First-principles data

We ran r²SCAN50 on SnGe2SeTe2 in No. 156 (remark: doubtful: the k-mesh, or the interpolation on it, may be too coarse) and found that its calculated minimum vertical band gap is 1.803 eV.
We ran DFT-HSE06 on AuRaSeF in No. 129 (-1.5% biaxial strain parallel to (110)) and found that its calculated minimum vertical band gap is 1.069 eV, its strain energy is 1.773 meV/atom and its mean in-plane stress σ_∥ (positive = tensile) is -0.807 GPa.
We ran revM06 on TeSe2 in No. 166 (remark: doubtful) and found that its calculated minimum vertical band gap is 1.443 eV.
When HgCd2MgS4 in No. 6 (+2.4% [001] uniaxial strain) is calculated with WC, the calculated minimum vertical band gap is 0.922 eV.
When Ga4BSb5 in I-4 is calculated with DFT (LDA), the calculated minimum vertical band gap is 0.264 eV.
We ran revTPSS on Ba3S2Se in No. 164 and found that its calculated minimum vertical band gap is 2.292 eV.
We ran PBE0 on cubic Sr2Si and found that its calculated minimum vertical band gap is 1.401 eV.
When MgO in Fm-3m (-0.8% uniaxial strain along [110]) is calculated with PBE0, the calculated minimum vertical band gap is 7.275 eV. As measured, unstrained MgO (Fm-3m) has a band gap of 7.7 eV (direct, optical).
We ran DFT (LDA) on Ba3O2Se in No. 164 and found that its calculated minimum vertical band gap is 1.595 eV.
We ran rev-vdW-DF2 on Ca3SeC3 in No. 187 (+2% biaxial strain parallel to (0001)) and found that its calculated minimum vertical band gap is 1.767 eV.
We ran AM05 on Ti2BiNaO6 in No. 44 (in the unit cell of NaBiHf2O6) and found that its calculated minimum vertical band gap is 2.649 eV. In experiments on unstrained Na0.5Bi0.5TiO3 (alloy, R3c), the optical gap is 3.03 eV (ceramic, direct-gap Tauc plot, UV-visible Tauc plot).
We ran DFT-r2SCAN on M'-type TaYO4 (-1% biaxial strain parallel to (010)) and found that its calculated minimum vertical band gap is 4.988 eV. When unstrained TaYO4 (C2/c) is measured, the band gap is 5.0 eV (transmittance).
We ran DFT-HSE06 on Rb2PdAsP in P21/m (+1.2% biaxial strain in the (001) plane) and found that its calculated minimum vertical band gap is 2.007 eV.
We ran B3LYP on KNaMg2Ge4O10F2 in C2/m and found that its calculated minimum vertical band gap is 5.438 eV.
When Ba2SiS4 in No. 11 is calculated with DFT-HSE06, the calculated minimum vertical band gap is 4.122 eV.
We ran DFT-HSE06 on Al2GaInN4 in No. 111 ((001) plane strained biaxially by +2%, remaining dimensions unchanged) and found that its calculated minimum vertical band gap is 2.890 eV.
When Cl in No. 87 is calculated with r²SCAN+rVV10, the calculated minimum vertical band gap is 2.574 eV.
We ran TASK on SrAl2C2 in P-3m1 and found that its calculated minimum vertical band gap is 2.200 eV.
We ran RS-DDH on Ga2Al3P3As2 in Imm2 (at 2 GPa) and found that its calculated minimum vertical band gap is 2.203 eV.
We ran DFT-HSE06 on GaSb and found that its calculated minimum vertical band gap is 0.771 eV. As measured, GaSb (F-43m) has a band gap of 0.67 eV (direct).
When Zn4MgS4Te in No. 160 (in the unit cell of CdZn4S4Te) is calculated with DFT-HSE06, the calculated minimum vertical band gap is 1.177 eV.
When CdAg2GeS4 in No. 121 (in the unit cell of Ag2CdSnS4) is calculated with MN15-L, the calculated minimum vertical band gap is 1.085 eV. In experiments on unstrained CdAg2GeS4 (orthorhombic, Pna2_1, Pna21), the band gap is 2.32 eV.
When LN-type SnZnO3 is calculated with SCAN, the calculated minimum vertical band gap is 1.881 eV. As measured, it has a band gap of 3.4 eV.
When spinel Ga2ZnO4 (+3% [110] uniaxial strain) is calculated with B1WC, the calculated minimum vertical band gap is 4.075 eV.
When AlB4N4P in No. 160 is calculated with HISS, the calculated minimum vertical band gap is 3.053 eV.
When CuSrN in No. 131 is calculated with sX-LDA, the calculated minimum vertical band gap is 0.762 eV.
When VAlO4 in No. 13 is calculated with DFT-HSE06, the calculated minimum vertical band gap is 2.880 eV.
We ran GW (G0W0 from r²SCAN) on Al2ScYN4 in No. 10 (+1.2% biaxial strain parallel to (001)) and found that its calculated minimum vertical band gap is 1.718 eV.
We ran DFT-PBEsol on KLaZr2O6 in P4/mmm and found that its calculated minimum vertical band gap is 3.199 eV.
When Cu2Al2SeSTe2 in C2 (+1.5% uniaxial strain along [010]) is calculated with mBJ, the calculated minimum vertical band gap is 1.455 eV.
When ZrTl2Br6 in No. 12 is calculated with DFT-PBEsol, the calculated minimum vertical band gap is 2.487 eV.
We ran DFT-PBEsol on CdNaCsSe2 in No. 119 and found that its calculated minimum vertical band gap is 1.247 eV.